Calculated properties

| compound | space group | case | functional | remark | result | expt. |
|---|---|---|---|---|---|---|
| In4PSb3 | R3m | neutral Sb vacancy (site 2 of 3), 32-atom cell, from the pure elements | PBEsol | - | energy of formation 2.0 eV | - |
| NbCo | Pnma, no. 62 | (001) face, film thickness 10.0 Å | HSE06 | - | workfunction 4.0 eV | - |
| La3LuCo2Sn5 | Cm, no. 8 | - | PET-OMat-S (machine-learned potential) | - | atomic volume 25 Å³ per atom | - |
| Sr2Ti2O5 | P4/mmm, no. 123 | - | r2SCAN | - | unit cell dimension a 3.919 angstrom; c-axis lattice parameter 7.624 angstrom | - |
| Cr2TiHf2N5 | Imm2 | - | PBEsol | - | atomic volume 10 Å³ per atom | - |
| AuCu5 | Cmmm, no. 65 | Va_Au[0] defect, 36 atoms per supercell | r²SCAN+SOC | - | mean density of states in a window of roughly ±0.4 eV centred on EF 0.296 states/eV per atom | - |
| WAg | Cmme, no. 67 | (100) face, film thickness 9.4 Å | LDA | - | mean density of states in a window of roughly ±0.2 eV centred on EF 0.596 states/eV per atom | - |
| MnPt3Cu | Cmcm, no. 63 | - | r2SCAN | not the ground state | mean density of states in a window of roughly ±0.2 eV centred on EF 0.697 states/eV per atom; DOS spin polarization near EF 14.85 %; maximum local spin moment 4.054 Bohr magnetons | - |
| U2SbN2 | I4/mmm, no. 139 | - | PBEsol | - | unit cell dimension a 3.818 angstrom; c-axis lattice parameter 12.10 angstrom; ρ 11.78 g/cc; average nearest-neighbor distance 2.439 angstrom; mean interatomic distance between antimony and its 22 nearest neighbouring atoms 3.571 angstrom | a = 3.894, c = 12.337 Å (diffraction), density = 11.116 g/cm³ ((Na0.25Bi0.75)2O2Cl type, X-ray density) |
| TaNbMo2 | Cmm2, no. 35 | - | OFR2 | - | mean density of states in a window of roughly ±0.2 eV centred on EF 0.706 states/eV per atom; avg. Fermi velocity vF 5.732 10⁵ m/s | - |
| HfPdZn4 | P6/mmm | neutral B interstitial, 36-atom cell | r2SCAN | - | maximum host-atom displacement 0.489 angstrom | - |
| Zr3TiN | R-3m, no. 166 | Fe_Ti defect, 1 in every 7 substituted | MACE-MPA-0 (machine-learned potential) | - | substitution energy E_sub 0.7 eV | - |
| InGa6AlN8 | P-4m2 | neutral Al-on-Ga antisite (site 1 of 2), 32-atom cell, from the pure elements | PBEsol | - | energy of formation -1.7 eV | - |
| KNaPH | P3m1, no. 156 | (11-20) face, film thickness 12.4 Å | HISS | - | theoretical Eg^dir 1.805 eV | - |
| TiTaMoAl | P4mm, no. 99 | (110) face, film thickness 11.5 Å | r²SCAN+SOC | - | workfunction 4.8 eV | - |
| Ta16Cu2Au2AlGa3 | I422, no. 97 | - | PET-MAD-S 1.6 (machine-learned potential) | - | polycrystalline shear wave velocity 2.606 km/s; elastic-constant Debye temperature TD 336.7 K | - |
| Pt4S2Se3Te3 | Pm | - | rev-vdW-DF2 | - | mean density of states in a window of roughly ±0.4 eV centred on EF 0.293 states/eV per atom | - |
| TiAu2 | I4/mmm, no. 139 | Rh_Au defect, 1 in every 18 substituted | PET-OMat-S (machine-learned potential) | - | substitution energy E_sub -0.6 eV | - |
| Y2PtGa8 | P4/mmm, no. 123 | Va_Ga[0] defect (site 3 of 3), 33 atoms per supercell | r2SCAN | - | mean density of states in a window of roughly ±0.4 eV centred on EF 0.321 states/eV per atom | - |
| BaIr2BAs | I4mm | (100) surface, 11.9 Å film | MS-PBEl | - | mean density of states in a window of roughly ±0.2 eV centred on EF 0.357 states/eV per atom | - |
| Sr2MgIr3Sb4 | P-4m2, no. 115 | Va_Sb[0] defect (site 1 of 3), 30 atoms per supercell | r2SCAN | - | average outward displacement of the defect's nearest neighbors 0.052 angstrom; maximum host-atom displacement 0.125 angstrom | - |
| MgLaCu2 | - | (10-10) film, about 8 Å thick | PBEsol+SOC | - | mean density of states in a window of roughly ±0.2 eV centred on EF 0.727 states/eV per atom | - |
| HfNb5C4 | C2/m, no. 12 | (100) face, film thickness 13.2 Å | PBEsol | - | γ_surf 2.4 J m⁻² | - |
| Y2Pd2In | P4/mbm, no. 127 | (100) face, film thickness 15.3 Å | HISS | doubtful: it includes the strain energy of another functional's geometry | γ_surf 1.4 J m⁻² | - |
| FePd3 | R-3m, no. 166 | - | PBEsol+SOC | - | net magnetization 1.0 μB/atom | FePd3 (Cu3Au type, Pm-3m): saturation moment per atom = 1 μB (approximate value) |
| Hf2NbAl | Cmcm, no. 63 | Hf_i[0] defect, 32 atoms per supercell | HISS | - | mean density of states in a window of roughly ±0.4 eV centred on EF 0.636 states/eV per atom | - |
| Sr2CdSb2 | Cmc2_1, no. 36 | - | PBEsol | - | theoretical E_gap 0.6 eV | - |
| Mn2FeGe | - | (110)-oriented film, ca. 8 Å thick, outermost manganese exchanged for rhenium | r2SCAN | doubtful | workfunction 4.8 eV | - |
| Mg2Pt6B | Fm-3m, no. 225 | - | optB86b-vdW | - | theoretical E_gap 0.0 eV | - |
| TaTe4 (tantalum tetratelluride) | C2/c, no. 15 | - | PBEsol | - | unit cell dimension a 9.206 angstrom; b 9.223 angstrom; c-axis lattice parameter 6.772 angstrom | - |
| monoclinic zirconia | P2_1/c, no. 14 | Au_Zr defect, 1 in every 8 substituted | r2SCAN | - | substitution energy E_sub 12.9 eV | - |
| AuIn | - | (001)-oriented film, with a thickness of about 13 Å | PBEsol | - | unit cell dimension a 3.642 angstrom; b 10.65 angstrom; average nearest-neighbor distance 2.796 angstrom; thickness excluding van der Waals radii 10.76 angstrom | - |